- SnMoS4 (space group No. 6): HSE06+D3(BJ) volume 19 Å³/atom
- α-SnS (space group Pnma), -1% uniaxial strain along [001]: r2SCAN meta-GGA volume 26 Å³/atom [observed: unstrained SnS (Pnma): volume = 24.19 Å³/atom (diffraction)]
- ScGaBi2S6 (space group Pm): PBE0 volume 25 Å³/atom
- Be2Hg2SeS3 (space group No. 6): optPBE-vdW volume 21 Å³/atom
- MoPt2Cu (space group No. 123): DFT-LDA volume 14 Å³/atom
- Rb2ZnF6 (space group No. 225): AM05 volume 18 Å³/atom
- 3R-MoSe2 (space group R3m), +1% uniaxial strain along [1-100]: PET-MAD-S 1.6+D3(BJ) (machine-learned potential) volume 21 Å³/atom
- LaAg2Au2 (space group No. 71): GGA-PBEsol volume 21 Å³/atom
- hcp magnesium: MEAM (force field) volume 23 Å³/atom [observed: volume = 23.24 Å³/atom (diffraction)]
- MgPb2Sn2Te5 (space group No. 44): GGA-PBEsol volume 31 Å³/atom
- MgCaZn3O5 (space group Imm2): SevenNet-l3i5 (machine-learned potential) volume 13 Å³/atom
- Rh2CuGa (space group Fm-3m): LDA+SOC volume 13 Å³/atom